DFT results

DFT-HSE06 gives PuCl3 (P63/m) (+4.5% biaxial strain in (0001), no Poisson relaxation) a largest atomic spin magnetic moment of 4.796 Bohr magnetons.
DFT-HSE06 gives FeEuGe3 (I4mm) a computed bandgap of 0.00 eV.
PBE0 gives CdZn2SSe2 (Imm2) a computed bandgap of 2.74 eV.
DFT-r2SCAN predicts that SnPbSr2O6 (P21/c) (12 GPa) has a lowest Γ-point phonon frequency excluding acoustic modes (imaginary reported as negative) of 89.10 1/cm.
DFT-r2SCAN predicts that AgCoZr4 (P4/mmm) has a net magnetic moment μ of 0.19 μ_B/atom.
SCAN+rVV10 gives Li4Ba2Ca2Sb3As (Cm) (remark: doubtful: it includes the strain energy of another functional's geometry) a mixing enthalpy with respect to P-3m1 Li2BaCaAs2 and P-3m1 Li2BaCaSb2 of 11.58 meV atom⁻¹.
DFT-HSE06 gives Ti2PbO5 (C2) (in the unit cell of BaTi2O5) a computed smallest direct gap of 3.999 eV.
MACE-MPA-0 (machine-learned potential) gives V2ZnTe4 (C2/m) a ΔEf of -0.30 eV/atom.
DFT-r2SCAN predicts that thortveitite-type Co2As2O7 (10 GPa) has an atomic volume of 11.0 Å3/atom. Measurements on Co2As2O7 (P-1) at ambient pressure find a volume of 11.81 Å³/atom (295 K, diffraction).
DFT-r2SCAN predicts that AlZn2SrSi (Imm2) has a room-temperature resistivity of 14.8 micro-ohm cm.
B1WC gives AlGa3N2P2 (Cm) (uniaxial strain ∥ [010]: +0.75%) a computed bandgap of 1.02 eV.
DFT-r2SCAN gives ZnPtIrZr (I-4m2) a phonon resistivity ρph perpendicular to c at T = 300 K of 22.84 micro-ohm cm, an e-ph resistivity at 300 K (I ∥ c) of 4.065 micro-ohm cm, an electron-phonon coupling strength λ of 0.224 and an electron MFP at 300 K of 15.49 nm.
DFT-PBEsol gives Mo2Co3Cu (R-3m) a bulk modulus B0 of 258 GPa.
r²SCAN+SOC gives PbGe3C2 (P3m1) (5 GPa) (remark: doubtful) an average DOS within approximately ±0.2 eV of the Fermi level of 0.106 states/eV per atom.
DFT-PBEsol gives Na5CsH4F2 (Cmmm) an atomic volume of 17.2 Å3/atom.
DFT-HSE06 predicts that ThCr2Si2-type Ni2LaAs2 (+1.5% biaxial strain in (001), no Poisson relaxation) has a computed bandgap of 0.00 eV.
DFT-HSE06 gives Cd2SnSiSb4 (I-42m) an atomic volume of 32.5 Å3/atom.
DFT (LDA) gives PbMg5Se6 (C2/m) a conduction-band effective mass of 0.33 m0.
DFT (LDA) gives Cs4AuCl3 (Pm-3m) a bulk modulus B0 of 18 GPa.
DFT-r2SCAN predicts that BiPSe2I2 (Pm) (remark: doubtful) has a ⟨ε∞⟩ of 9.985 and a direction-averaged n(0) of 3.160.
PBE0 gives K2SeSO8 (P1) (remark: doubtful: it relaxed to a cell whose proportions differ from the given one's by over 8%) an atomic volume of 17.4 Å3/atom.
DFT-PBEsol gives W2Ta2CN3 (P3m1) (remark: without LO-TO splitting) a highest optical phonon frequency at Γ of 714 1/cm.
DFT-HSE06 predicts that D03-ordered AlFe3 (+2% biaxial strain in (001), no Poisson relaxation) has an average DOS within approximately ±0.2 eV of the Fermi level of 0.403 states/eV per atom, a DOS spin polarization near EF of -42.03 %, a largest atomic spin magnetic moment of 3.106 Bohr magnetons, a strain energy of 3.211 meV atom⁻¹ and a mean biaxial stress (tension positive) of 4.430 GPa. Measurements on unstrained AlFe3 (DO3, Fm-3m) find an ordered moment of 2.18 μB (for Fe, 300 K, Fe_II site, spin moment, corrected to perfect atomic order).
DFT-HSE06 predicts that In6Au2AgNi3 (R-3) has an average DOS within approximately ±0.4 eV of the Fermi level of 0.366 states/eV per atom.